formula  symmetry  functional  V/N [Å³ per atom]  measured
NdOs4B4  #86  PBE  13  volume 12.71 Å³/atom (diffraction)
Li3Al3Se4S2  Pna21  r2SCANh  22  -